{"compound": "Ba2BiNbO6 (barium bismuth niobium oxide)", "space_group": "R-3", "method": "r2SCAN", "calculated largest spacing between adjacent energy levels near the Fermi level [eV]": 2.438, "calculated ε(lowest unoccupied) − ε(highest occupied) [eV]": 2.438, "measured": "Ba2BiNbO6 (double perovskite, R-3): band gap = 2.8 eV (film, 300 K, UV-vis-NIR absorption)"}
{"compound": "In3Si3PTe8", "space_group": "C2/m", "system": "far configuration", "method": "vdW-DF-cx", "calculated largest spacing between adjacent energy levels near the Fermi level [eV]": 0.327, "calculated ε(lowest unoccupied) − ε(highest occupied) [eV]": 0.000}
{"compound": "VAl2Cl8", "space_group": "C2/c", "method": "M06-SX", "calculated largest spacing between adjacent energy levels near the Fermi level [eV]": 5.212, "calculated ε(lowest unoccupied) − ε(highest occupied) [eV]": 5.212, "largest local magnetic moment (spin contribution) [Bohr magnetons]": 2.715}
{"compound": "Ga2S2Te", "space_group": "I41md", "system": "Cl substituting for S, 1 in 12", "method": "HSE06", "calculated largest spacing between adjacent energy levels near the Fermi level [eV]": 1.655, "calculated ε(lowest unoccupied) − ε(highest occupied) [eV]": 0.000}
{"compound": "Pb3SnSe3Te", "space_group": "Amm2", "system": "neutral Pb vacancy (next to 5 Se and 1 Te), 32-atom cell", "method": "HSE06", "calculated largest spacing between adjacent energy levels near the Fermi level [eV]": 0.433, "calculated ε(lowest unoccupied) − ε(highest occupied) [eV]": 0.000}
{"compound": "YSc3Al2N6 (yttrium scandium aluminum nitride)", "space_group": "P2/m", "system": "neutral vacancy on the Sc sublattice (site 2 of 2), 24-atom simulation cell", "method": "HISS", "calculated largest spacing between adjacent energy levels near the Fermi level [eV]": 1.225, "calculated ε(lowest unoccupied) − ε(highest occupied) [eV]": 0.000, "largest local magnetic moment (spin contribution) [Bohr magnetons]": 0.479}
{"compound": "tetragonal SrTiO3", "method": "DD-RSH-CAM", "calculated largest spacing between adjacent energy levels near the Fermi level [eV]": 4.429, "calculated ε(lowest unoccupied) − ε(highest occupied) [eV]": 4.429, "measured": "band gap = 3.26 eV (perovskite, single crystal, 3 K, optical absorption)"}
{"compound": "Bi4Si3O12", "space_group": "I-43d", "system": "Sb atom occupying a Bi lattice site, 1/8 substitution", "method": "HSE06", "calculated largest spacing between adjacent energy levels near the Fermi level [eV]": 5.200, "calculated ε(lowest unoccupied) − ε(highest occupied) [eV]": 5.200, "measured": "undoped Bi4Si3O12 (I-43d): optical gap = 4.35 eV (single crystal, transmission cut-off wavelength)"}
{"compound": "stishovite (SiO2)", "system": "Li atom occupying a Si lattice site, 1/8 substitution", "method": "LDA", "remark": "doubtful: the moment doesn't fit the electron count, so bands are partly filled on this k-mesh", "calculated largest spacing between adjacent energy levels near the Fermi level [eV]": 5.444, "calculated ε(lowest unoccupied) − ε(highest occupied) [eV]": 0.000, "measured": "undoped SiO2 (P42/mnm): optical gap = 8.75 eV (single crystal, 290 K, optical absorption threshold)"}
{"compound": "stannite-type Cu2CdSnSe4", "system": "Na atom occupying a Cu lattice site, 1/8 substitution", "method": "r2SCANh", "remark": "doubtful", "calculated largest spacing between adjacent energy levels near the Fermi level [eV]": 0.605, "measured": "undoped Cu2CdSnSe4 (tetragonal, I-42m): band gap = 0.89 eV"}
{"compound": "InGaZnO4", "space_group": "R3m", "system": "Sr substituting for In, 1 in 4", "method": "r2SCAN+D4", "calculated largest spacing between adjacent energy levels near the Fermi level [eV]": 1.911, "calculated ε(lowest unoccupied) − ε(highest occupied) [eV]": 0.000, "measured": "undoped InGaZnO4 (R-3m): band gap = 3.5 eV (single crystal)"}
{"compound": "Cd6SSe4Te", "space_group": "Cm", "method": "HSE06", "calculated largest spacing between adjacent energy levels near the Fermi level [eV]": 1.296, "calculated ε(lowest unoccupied) − ε(highest occupied) [eV]": 1.296}